First-principles data

InGaP$_{2}$ (P3m1), -1% uniaxial strain along [0001]; GFN1-xTB (tight binding); volume: 24.0 A^3/atom
Cd$_{5}$Sn (R32), -1% biaxial strain in the (0001) plane; PET-OMat-S (machine-learned potential); volume: 24.0 A^3/atom
BiSb (R3m), +3% biaxial strain in the (11-20) plane; PBEsol; volume: 33.6 A^3/atom
zincblende ZnS (F-43m), +2% biaxial strain in the (111) plane; WC; volume: 20.3 A^3/atom [experiment: unstrained ZnS (F-43m): volume 20.51 Å³/atom (diffraction)]
InAlSb$_{2}$ (P3m1); rVV10; volume: 33.5 A^3/atom
ReFeAs (P-62m), at 10 GPa; PBE; volume: 12.7 A^3/atom
rock-salt BaTe (Fm-3m), -1.5% uniaxial strain along [111]; PBEsol; volume: 42.1 A^3/atom [experiment: unstrained BaTe (Fm-3m): volume 42.62 Å³/atom (diffraction)]
chalcopyrite AgInSe$_{2}$ (I-42d); MACE-MPA-0 (machine-learned potential); volume: 29.1 A^3/atom [experiment: volume 27.00 Å³/atom (diffraction)]
GaS (R-3m), -2% uniaxial strain along [1-100]; PET-MAD-S 1.6+D3(BJ) (machine-learned potential); volume: 21.2 A^3/atom [experiment: unstrained GaS (P63/mmc): volume 21.57 Å³/atom (diffraction)]
InGa$_{3}$N$_{4}$ (P3m1), +0.5% biaxial strain in the (0001) plane; GFN1-xTB (tight binding); volume: 14.0 A^3/atom
RuFe (Pm-3m); PET-OMat-S (machine-learned potential); volume: 13.0 A^3/atom
Cd$_{3}$Hg$_{2}$S$_{3}$Se$_{2}$ (R3m), -0.5% biaxial strain in the (0001) plane; PBE; volume: 27.7 A^3/atom